{"compound": "MgOsO3", "space_group": "No. 148", "method": "PET-OMat-S (machine-learned potential)", "Hill-averaged shear modulus G_H [GPa]": 62.11, "polycrystalline Young's modulus (Hill) [GPa]": 166.6, "C11 [GPa]": 234.8, "C12 [GPa]": 157.0, "C13 [GPa]": 127.2, "C33 [GPa]": 284.4}
{"compound": "CsLiTa2O6", "space_group": "Fm-3m", "method": "GGA-PBEsol", "Hill-averaged shear modulus G_H [GPa]": 121.6, "polycrystalline Young's modulus (Hill) [GPa]": 303.6, "Poisson's ratio from the Hill-averaged bulk and shear moduli": 0.248, "aggregate compressional wave velocity V_P [km/s]": 6.900, "shear sound speed (polycrystalline) [km/s]": 3.992}
{"compound": "Ga2AsSb", "space_group": "No. 160", "system": "lattice fixed to that of In2AsSb", "method": "PET-MAD-S 1.6 (machine-learned potential)", "Hill-averaged shear modulus G_H [GPa]": 26.31, "polycrystalline Young's modulus (Hill) [GPa]": 57.64, "C11 [GPa]": 60.19, "C12 [GPa]": 7.48, "C13 [GPa]": 3.75, "C33 [GPa]": 63.43}
{"compound": "GaAlN2", "space_group": "No. 156", "method": "PET-MAD-S 1.6 (machine-learned potential)", "Hill-averaged shear modulus G_H [GPa]": 118.2, "polycrystalline Young's modulus (Hill) [GPa]": 294.9, "C11 [GPa]": 369.9, "C12 [GPa]": 125.8, "C13 [GPa]": 95.10, "C33 [GPa]": 383.7}
{"compound": "In8P7As", "space_group": "No. 146", "method": "MACE-MPA-0 (machine-learned potential)", "Hill-averaged shear modulus G_H [GPa]": 25.88, "polycrystalline Young's modulus (Hill) [GPa]": 67.10, "C11 [GPa]": 87.40, "C12 [GPa]": 35.98, "C13 [GPa]": 39.65, "C33 [GPa]": 88.52}
{"compound": "Ta5Nb3C8", "space_group": "No. 166", "method": "MACE-MPA-0 (machine-learned potential)", "Hill-averaged shear modulus G_H [GPa]": 202.5, "polycrystalline Young's modulus (Hill) [GPa]": 512.7, "C11 [GPa]": 622.6, "C12 [GPa]": 217.7, "C13 [GPa]": 253.1, "C33 [GPa]": 591.2}
{"compound": "Al6PAs4Sb", "space_group": "No. 146", "method": "PET-OMAD-S (machine-learned potential)", "Hill-averaged shear modulus G_H [GPa]": 34.85, "polycrystalline Young's modulus (Hill) [GPa]": 89.00, "C11 [GPa]": 117.1, "C12 [GPa]": 48.13, "C13 [GPa]": 32.98, "C33 [GPa]": 135.4}
{"compound": "TiWMo2Si8", "space_group": "No. 119", "method": "PET-OMAD-S (machine-learned potential)", "Hill-averaged shear modulus G_H [GPa]": 138.2, "polycrystalline Young's modulus (Hill) [GPa]": 331.8, "C11 [GPa]": 383.2, "C12 [GPa]": 51.22, "C13 [GPa]": 98.92, "C33 [GPa]": 404.5}
{"compound": "SrMg2Bi2", "space_group": "No. 164", "system": "lattice fixed to that of CaMg2Bi2", "method": "GGA-PBEsol", "Hill-averaged shear modulus G_H [GPa]": 26.30, "polycrystalline Young's modulus (Hill) [GPa]": 66.50, "C11 [GPa]": 83.65, "C12 [GPa]": 30.73, "C13 [GPa]": 31.02}
{"compound": "B2 NiTi", "method": "MEAM (force field)", "Hill-averaged shear modulus G_H [GPa]": 56.84, "polycrystalline Young's modulus (Hill) [GPa]": 150.5, "C11 [GPa]": 186.8, "C12 [GPa]": 120.1, "C44 [GPa]": 81.27, "Poisson's ratio from the Hill-averaged bulk and shear moduli": 0.324, "measured": "Young's modulus 83 GPa (austenite, approximate), C11 180 GPa (B2), C12 150 GPa (B2), C44 40 GPa (B2), Poisson's ratio 0.33 (austenite, typical value for wire); NiTi (phase not stated): shear modulus 27 GPa (parent (austenite) phase)"}
{"compound": "Mg3HgO4", "space_group": "No. 8", "method": "MACE-MPA-0 (machine-learned potential)", "Hill-averaged shear modulus G_H [GPa]": 32.69, "polycrystalline Young's modulus (Hill) [GPa]": 87.88, "Poisson's ratio from the Hill-averaged bulk and shear moduli": 0.344, "aggregate compressional wave velocity V_P [km/s]": 5.154, "shear sound speed (polycrystalline) [km/s]": 2.512, "Debye temperature from elastic constants [K]": 352.7}
{"compound": "hexagonal diamond silicon", "method": "GGA-PBE", "Hill-averaged shear modulus G_H [GPa]": 61.44, "polycrystalline Young's modulus (Hill) [GPa]": 149.8, "C11 [GPa]": 181.0, "C12 [GPa]": 48.91, "C13 [GPa]": 33.62, "measured": "Si (Fd-3m): shear modulus 66.5 GPa; Si (diamond cubic, Fd-3m): Young's modulus 179 GPa (298 K)"}
{"compound": "VTaC2", "space_group": "No. 141", "method": "PET-OMat-S (machine-learned potential)", "Hill-averaged shear modulus G_H [GPa]": 180.3, "polycrystalline Young's modulus (Hill) [GPa]": 449.2, "C11 [GPa]": 596.5, "C12 [GPa]": 152.6, "C13 [GPa]": 138.7, "C33 [GPa]": 596.5}
{"compound": "CsKBr2", "space_group": "No. 166", "system": "at a pressure of 2 GPa", "method": "GGA-PBEsol", "Hill-averaged shear modulus G_H [GPa]": 7.85, "polycrystalline Young's modulus (Hill) [GPa]": 21.16, "C11 [GPa]": 32.94, "C12 [GPa]": 13.67, "C13 [GPa]": 21.83}
{"compound": "Ge13C3", "space_group": "No. 8", "method": "GFN1-xTB (tight binding)", "remark": "doubtful: it relaxed to a cell whose proportions differ from the given one's by over 8%", "Hill-averaged shear modulus G_H [GPa]": 33.21, "polycrystalline Young's modulus (Hill) [GPa]": 87.61, "Poisson's ratio from the Hill-averaged bulk and shear moduli": 0.319, "H_V (empirical estimate) [GPa]": 5.014, "aggregate compressional wave velocity V_P [km/s]": 4.948, "shear sound speed (polycrystalline) [km/s]": 2.550}
{"compound": "AlGa2Sb3", "space_group": "Imm2", "system": "at 8 GPa", "method": "PET-OMat-S (machine-learned potential)", "Hill-averaged shear modulus G_H [GPa]": 29.29, "polycrystalline Young's modulus (Hill) [GPa]": 78.40, "Poisson's ratio from the Hill-averaged bulk and shear moduli": 0.339, "aggregate compressional wave velocity V_P [km/s]": 4.643, "shear sound speed (polycrystalline) [km/s]": 2.294, "Debye temperature from elastic constants [K]": 257.4}
{"compound": "zinc-blende SnGe", "method": "GFN1-xTB (tight binding)", "Hill-averaged shear modulus G_H [GPa]": 22.67, "polycrystalline Young's modulus (Hill) [GPa]": 60.93, "C11 [GPa]": 86.32, "C12 [GPa]": 54.36, "C44 [GPa]": 28.66}
{"compound": "KZnLaH6", "space_group": "No. 156", "method": "MACE-MPA-0 (machine-learned potential)", "Hill-averaged shear modulus G_H [GPa]": 34.41, "polycrystalline Young's modulus (Hill) [GPa]": 82.98, "C11 [GPa]": 98.04, "C12 [GPa]": 27.25, "C13 [GPa]": 24.34, "C33 [GPa]": 77.81}
{"compound": "β-BaZrP2O8", "method": "GGA-PBEsol", "Hill-averaged shear modulus G_H [GPa]": 41.23, "polycrystalline Young's modulus (Hill) [GPa]": 103.4, "C11 [GPa]": 161.6, "C12 [GPa]": 75.70, "C13 [GPa]": 31.85}
{"compound": "Zr3Ti3CrN7", "space_group": "Cm", "method": "MACE-MPA-0 (machine-learned potential)", "Hill-averaged shear modulus G_H [GPa]": 115.0, "polycrystalline Young's modulus (Hill) [GPa]": 296.7, "Poisson's ratio from the Hill-averaged bulk and shear moduli": 0.289, "aggregate compressional wave velocity V_P [km/s]": 7.857, "shear sound speed (polycrystalline) [km/s]": 4.276, "Debye temperature from elastic constants [K]": 644.5}
{"compound": "silicon nitride (Si3N4)", "space_group": "No. 220", "system": "lattice fixed to that of Ge3N4", "method": "GGA-PBE", "Hill-averaged shear modulus G_H [GPa]": 128.3, "polycrystalline Young's modulus (Hill) [GPa]": 280.8, "C11 [GPa]": 241.7, "C12 [GPa]": 51.90, "C44 [GPa]": 157.1, "measured": "unstrained Si3N4 (phase not stated): shear modulus 123 GPa, Young's modulus 310 GPa (bulk)"}
{"compound": "CaMg2Sb2", "space_group": "No. 164", "method": "GGA-PBEsol", "Hill-averaged shear modulus G_H [GPa]": 27.45, "polycrystalline Young's modulus (Hill) [GPa]": 67.83, "C11 [GPa]": 82.78, "C12 [GPa]": 29.71, "C13 [GPa]": 23.22}
{"compound": "AlNbC2", "space_group": "No. 156", "method": "PET-OMat-S (machine-learned potential)", "Hill-averaged shear modulus G_H [GPa]": 57.23, "polycrystalline Young's modulus (Hill) [GPa]": 155.5, "C11 [GPa]": 274.9, "C12 [GPa]": 208.7, "C13 [GPa]": 106.7, "C33 [GPa]": 272.9}
{"compound": "Co4TiAl3", "space_group": "No. 229", "method": "DFT-LDA", "remark": "doubtful", "Hill-averaged shear modulus G_H [GPa]": 101.7, "polycrystalline Young's modulus (Hill) [GPa]": 262.9, "C11 [GPa]": 297.6, "C12 [GPa]": 168.8, "C44 [GPa]": 138.1}
{"compound": "wurtzite mercury sulfide", "method": "GGA-PBE", "remark": "doubtful", "Hill-averaged shear modulus G_H [GPa]": 15.05, "polycrystalline Young's modulus (Hill) [GPa]": 41.02, "C11 [GPa]": 71.65, "C12 [GPa]": 43.93, "C13 [GPa]": 34.06, "C33 [GPa]": 81.81}
{"compound": "Ga3NP2", "space_group": "No. 156", "method": "PET-OMat-S (machine-learned potential)", "Hill-averaged shear modulus G_H [GPa]": 51.87, "polycrystalline Young's modulus (Hill) [GPa]": 129.9, "C11 [GPa]": 155.5, "C12 [GPa]": 52.21, "C13 [GPa]": 44.37, "C33 [GPa]": 197.1}
{"compound": "Ni3Ag3In2", "space_group": "Pm", "method": "PET-OMat-S (machine-learned potential)", "Hill-averaged shear modulus G_H [GPa]": 28.03, "polycrystalline Young's modulus (Hill) [GPa]": 77.46}
{"compound": "Ni2RhAl3", "space_group": "P4/mmm", "method": "PET-OMat-S (machine-learned potential)", "Hill-averaged shear modulus G_H [GPa]": 78.03, "polycrystalline Young's modulus (Hill) [GPa]": 202.7, "C11 [GPa]": 237.3, "C12 [GPa]": 124.9, "C13 [GPa]": 142.9, "C33 [GPa]": 212.9}
{"compound": "MoIrSi", "space_group": "No. 216", "method": "PET-OMat-S (machine-learned potential)", "Hill-averaged shear modulus G_H [GPa]": 64.64, "polycrystalline Young's modulus (Hill) [GPa]": 176.9, "C11 [GPa]": 284.7, "C12 [GPa]": 193.0, "C44 [GPa]": 81.34, "Poisson's ratio from the Hill-averaged bulk and shear moduli": 0.368}
{"compound": "Ge2SSe", "space_group": "No. 166", "method": "PET-OMAD-S (machine-learned potential)", "Hill-averaged shear modulus G_H [GPa]": 35.04, "polycrystalline Young's modulus (Hill) [GPa]": 89.29, "C11 [GPa]": 110.6, "C12 [GPa]": 33.72, "C13 [GPa]": 53.13, "C33 [GPa]": 91.09}
{"compound": "Mg2SSe", "space_group": "No. 115", "method": "GGA-PBE", "Hill-averaged shear modulus G_H [GPa]": 17.97, "polycrystalline Young's modulus (Hill) [GPa]": 48.17, "C11 [GPa]": 80.49, "C12 [GPa]": 27.18, "C13 [GPa]": 43.62}
{"compound": "palladium (Pd)", "method": "MEAM (force field)", "Hill-averaged shear modulus G_H [GPa]": 49.76, "polycrystalline Young's modulus (Hill) [GPa]": 137.6, "E − E_hcp [meV per atom]": -19.97, "Poisson's ratio from the Hill-averaged bulk and shear moduli": 0.383, "aggregate compressional wave velocity V_P [km/s]": 4.673, "shear sound speed (polycrystalline) [km/s]": 2.035, "measured": "shear modulus 43 GPa (polycrystal, coarse-grained, fully dense), Young's modulus 112 GPa (in tension), Poisson's ratio 0.39 (fcc, 298 K, annealed), longitudinal speed of sound 4.64 km/s (cubic, 0 K), transverse speed of sound 1900 m/s (fcc)"}